Simulation summary

At the LDA level, trigonal Te [P3221] shows a bulk modulus of 40 GPa. In experiments on it, the bulk modulus is 23 GPa (298 K). According to SevenNet-l3i5 (machine-learned potential), MgTaInC [P-6m2] has a bulk modulus of 97 GPa. According to PBEsol, Sc5GaN6 [P-6m2] has a bulk modulus of 171 GPa. At the PBEsol level, trigonal ordered Cd0.25Zn0.75O [P3m1] shows a bulk modulus of 131 GPa. At the WC level, rock-salt InN [Fm-3m] shows a bulk modulus of 178 GPa. As measured, InN (Fm-3m) has a bulk modulus of 170 GPa. At the PET-MAD-S 1.6 (machine-learned potential) level, tetragonal intermetallic NaMgBi [P4/nmm] shows a bulk modulus of 27 GPa. At the PBE level, NaLaHf2O6 [P4/mmm] shows a bulk modulus of 168 GPa. According to LDA, trigonal Sc2Ge2S5 [P-3m1] has a bulk modulus of 54 GPa. According to PET-MAD-S 1.6 (machine-learned potential), trigonal intermetallic CuAl5 [P-3m1] has a bulk modulus of 91 GPa. According to SevenNet-l3i5 (machine-learned potential), TlGaSb2 [P-4m2] has a bulk modulus of 36 GPa. According to PBEsol, rock-salt HgTe [Fm-3m] (started as rocksalt) has a bulk modulus of 60 GPa. When HgTe (F-43m) is measured, the bulk modulus is 43.7 GPa (single crystal, 290 K, from measured single-crystal stiffnesses). At the PBE+D3(BJ) level, rhombohedral indium sulfide (InS) [R3m] shows a bulk modulus of 30 GPa. According to PET-OMat-S (machine-learned potential), monoclinic molybdenum chromium oxide (MoCr3O8) [P2/m] has a bulk modulus of 190 GPa. At the r²SCAN level, trigonal InAl2As2Bi [P3m1] (using the InAl2As2Sb cell parameters) shows a bulk modulus of 61 GPa. At the PBEsol level, monoclinic ordered Ta0.5Nb0.5C [C2/m] (C2/m atomic arrangement) shows a bulk modulus of 333 GPa. At the PET-OMAD-S (machine-learned potential) level, trigonal NbSiC2 [P3m1] (P3m1 atomic arrangement with 38% mixed pairs) shows a bulk modulus of 194 GPa.